delafossite AgInO2, uniaxial [11-20] strain of -1% by SOGGA -> lowest Γ-point phonon frequency excluding acoustic modes (imaginary reported as negative) 82.65 cm^-1
ordered HfTa0.5Nb1.5N3 [R32] by r2SCAN-L -> near-Fermi-level density of states (DOS, window half-width ≈ 0.4 eV) 0.327 states/eV per atom
wurtzite-derived ZnSiN2, biaxially strained by -1% in the (001) plane by MACE-MPA-0 (machine-learned potential) -> V/N 10.5 Å³/atom
CuCNS [P63mc] by DFT (PBEsol) -> unit-cell parameter a 3.752 Å, length of lattice vector c 10.86 Å, density 3.050 g/cm3, nearest-neighbor distance averaged over all atoms 1.469 Å [experiment: a = 3.856, c = 10.97 Å (β, 2H, single crystal, X-ray diffraction); CuCNS (phase not stated): density = 2.85 g/cm³ (described as amorphous powder)]
ordered Ga0.5Al0.5P0.75Sb0.25 [C2] by DFT-LDA -> hole conductivity effective mass (directional harmonic mean) 0.228 m₀
CoGa2 [P4/mmm], biaxially strained by -2% in the (110) plane by DFT (PBEsol) -> V/N 14.2 Å³/atom
AuAgCl6 [R-3], biaxially strained by -1% in the (0001) plane by r2SCAN meta-GGA -> calculated direct band gap 0.549 eV
ZnPb2Br5Cl [Cm] by DFT (PBEsol) -> transverse elastic wave velocity in the polycrystal 1.169 km s⁻¹, Debye temperature from elastic constants 125.6 K
ReSSe [C2/m] by DFT-LDA -> V/N 17.5 Å³/atom
perovskite LaLuO3 by DD-RSH-CAM -> calculated E_gap 7.70 eV [experiment: optical gap = 5.6 eV (at an unstated temperature, on a single crystal)]
TiRhAg2Al8 [P422] by PET-OMat-S (machine-learned potential) -> V/N 17.5 Å³/atom
ordered Ga0.25Al0.75P0.25As0.75 [Cm] by SCAN+rVV10 -> formation energy from the elements -0.55 eV/atom